Formula & Space group & Case & Functional & Result & measured \\
\hline
BaN6 & P21/m & As substituting for N (site 5 of 6), 1 in 48 & DD-PBE0 & calculated widest DOS gap near the Fermi level E$_F$ 5.580 eV; calculated gap between the highest occupied and lowest unoccupied levels 5.580 eV & - \\
ZrRe2 & P63/mmc & - & r²SCAN & density of electronic states g(E) within roughly 0.4 eV on either side of the Fermi level 0.863 states/eV per atom & - \\
(110)-oriented AlRu$_4$Ta$_3$ surface & P4/mmm & thickness t = 4.3 Å & GGA-PBEsol & WF 4.6 eV & - \\
molybdenum monoboride (MoB) & - & (100)-oriented film, thickness ≈ 8 Å, W substituted for the outermost Mo & GGA-PBEsol & average nearest-neighbour interatomic distance 2.044 Å; height difference Δz between the highest and lowest atoms 6.227 Å; first-neighbor distance from a substitutional site to the film's host atoms 2.202 Å & - \\
Al$_3$Ti$_6$C$_2$N & P6$_3$22 & - & PBEsol+DMFT & largest long-lived d-shell local moment in the paramagnetic state 0.057 μB; largest instantaneous d-shell magnetic moment 1.556 μB; quasiparticle mass enhancement 1/Z 1.141 & - \\
BiPd$_4$InSb$_2$ & Imm2 & - & GGA-PBEsol & polycrystalline P-wave velocity 3.855 km/s; shear sound speed (polycrystalline) 1.589 km/s; Debye temperature from elastic constants 195.8 K & - \\
Ga$_3$Rh$_4$Hf & P4/mmm & zinc atom occupying a gallium lattice site (site 2 of 3), 1 out of 12 & SOGGA & density of electronic states g(E) within roughly 0.4 eV on either side of the Fermi level 0.350 states/eV per atom & - \\
K$_2$FrAs & Fm$\bar{3}$m & silicon atom occupying an arsenic lattice site, 1 out of 8 & GGA-PBEsol & substitution energy E$_{sub}$ 2.5 eV & - \\
(11$\bar{2}$0)-oriented CuCo surface & R$\bar{3}$m & thickness t = 6.2 Å & r²SCAN & WF 4.4 eV & - \\
TaWMo3 & I4mm & V substituting for Ta, 20% V & r²SCAN & density of electronic states g(E) within roughly 0.4 eV on either side of the Fermi level 0.421 states/eV per atom & - \\
Ag$_3$TeSe$_3$Br & R3m & antimony atom occupying a selenium lattice site, 1 out of 12 & LAK & calculated widest DOS gap near the Fermi level E$_F$ 0.812 eV; calculated gap between the highest occupied and lowest unoccupied levels 0.812 eV & - \\
YAu & P21/m & - & SCAN+rVV10 & V/N 23 Å³/atom & YAu (Pm-3m): volume = 22.54 Å³/atom (diffraction) \\
Sn$_3$Pb$_3$SSe$_5$ & P3m1 & - & LC-ωPBE+SOC & calculated widest DOS gap near the Fermi level E$_F$ 3.641 eV; calculated gap between the highest occupied and lowest unoccupied levels 3.641 eV & - \\
WSSe & Pnma & 2D slab, 2L & HSE06+D3(BJ) & calculated energy band gap 1.9 eV & WSSe (P3m1): optical gap = 1.84 eV (film, 1 layer, photoluminescence band centre) \\
KLaSSe & R3m & (11-20) surface, 10.8 Å film & r²SCAN+SOC & E$_{vac}$ − E$_{CBM}$ 2.1 eV & - \\
Zn$_2$AcPN$_4$ & I$\bar{4}$2m & neutral phosphorus-site vacancy, 32-atom simulation cell, with respect to the elemental phases & r²SCAN+D4 & E$_{form}$ 12.1 eV & - \\